Formula	Space group	Functional	Result	experiment
Ga3Eu2Ge	P-6m2	DFT (r2SCAN)	highest magnetic moment on any atom 6.83 μ_B; magnetization 0.00 T; abs((N_↑ − N_↓)/(N_↑ + N_↓)) at EF 0.0 %; magnetic energy difference ΔE = E_other − EFM (lowest-energy other order) -4 meV per magnetic atom	-
CsCaInSe3	Cmcm	DFT (PBE)	formation energy from the elements -1.28 eV atom⁻¹	-
La2Ti4O11	C2/m	DFT (r2SCAN)	magnetic moment 0.00 μB per atom	-
ScHBr2	P63/mmc	hybrid DFT (HSE06)	calculated smallest direct gap 3.71 eV	-
Tl3NaSe4	I422	hybrid DFT (HSE06)	calculated energy gap 1.68 eV	-
Co7Si	Im-3m	DFT (r2SCAN)	formation energy from the elements -0.11 eV atom⁻¹	-
EuAuAs	P63/mmc	DFT (r2SCAN)	highest magnetic moment on any atom 6.87 μ_B; magnetization 1.15 T; abs((N_↑ − N_↓)/(N_↑ + N_↓)) at EF 84 %; magnetic energy difference ΔE = E_other − EFM (lowest-energy other order) 12 meV per magnetic atom	saturation moment per atom = 2.267 μB (in a saturating field, along c, 2 K, magnetisation isotherm)
SrMg2As2	P-3m1	PBEsol's harmonic phonons, and in part a learned potential's expansion of a structure that it relaxed and DFT didn't	ΔEg(ZPR) -52 meV; band gap shift ΔEg at 300 K with respect to the static-lattice value -91 meV; dE_g/dT near 300 K -0.201 meV/K	-